First-principles data

Within HSE06 hybrid DFT, Sc3AsS3 (I4132) is found to have a calculated electronic band gap of 0.8 eV.
Ir2CaP2 (P3221) was studied in r2SCAN meta-GGA, where its calculated electronic band gap equals 0.5 eV.
Within r2SCAN meta-GGA, Co4GeP3 (Pm) (remark: the magnetic order is undecided) is found to have a net magnetic moment μ of 0.1 μB/atom.
W2MgCaO8 (P21/c) was studied in HSE06 hybrid DFT, where its net magnetic moment μ equals 0.0 μB/atom.
Within r2SCAN meta-GGA, MgPd2In2 (P-3m1) is found to have a formation energy of -0.6 eV atom⁻¹.
Within r2SCAN+rVV10, ZnCd2Se3 (Imm2) is found to have a bulk modulus B_0 of 58 GPa.
Within r2SCANh, BeZn4Ca15O20 (P1) is found to have a calculated electronic band gap of 4.4 eV.
V26Zr (Im-3m) was studied in r2SCAN meta-GGA, where its largest local moment equals 1.18 μB, its magnetization equals 0.00 T, its magnitude of the spin polarization at the Fermi level equals 0.00 % and its magnetic energy difference ΔE = E_other − E_FM (lowest-energy other order) equals -36 meV per magnetic atom.
Pt4RhOsNi2Co (I4mm) was studied in r2SCAN meta-GGA, where its volume equals 14 Å³/atom.
V2CaCs6O8Te (P-3m1) was studied in r2SCAN meta-GGA, where its ρ_calc equals 3.83 g cm⁻³, its decomposition energy ΔE_d (compound minus competing phases) equals -24 meV atom⁻¹ and its cohesion energy equals 4.62 eV atom⁻¹.
Within HSE06 hybrid DFT, SnPbCa2Te4 (R-3m) is found to have a calculated electronic band gap of 1.7 eV.
The (111) surface of pyrochlore V2Er2O7 was studied in r2SCAN meta-GGA, where its surface energy γ equals 1.0 J m⁻².
VNa2RbO4 (I-42m) was studied in r2SCAN meta-GGA, where its net magnetic moment μ equals 0.0 μB/atom.
Within r2SCAN meta-GGA, W4SiB4H (Imm2) is found to have a net magnetic moment μ of 0.0 μB/atom.
Within r2SCAN meta-GGA, the (310) surface of AlCu2Sr2 (Immm) is found to have an electron work function of 3.0 eV.
Nb2MgO6 (I41/amd) was studied in HSE06 hybrid DFT, where its volume equals 13 Å³/atom. In the lab, Nb2MgO6 (Pbcn) shows a volume of 11.31 Å³/atom (diffraction).